DFT results

crystal & space group & case & experimental value & method & remark & theoretical band gap [eV] \\
\hline
monoclinic copper germanium selenide & Cc, No. 9 & - & band gap = 0.81 eV (300 K, optical absorption edge) & r2SCAN & doubtful: so small a gap may close between the k-points & 0.07 \\
tetragonal Ti$_4$ZnRh & P4/nmm, No. 129 & (2,2) superlattice & - & PBEsol+SOC & - & 0.00 \\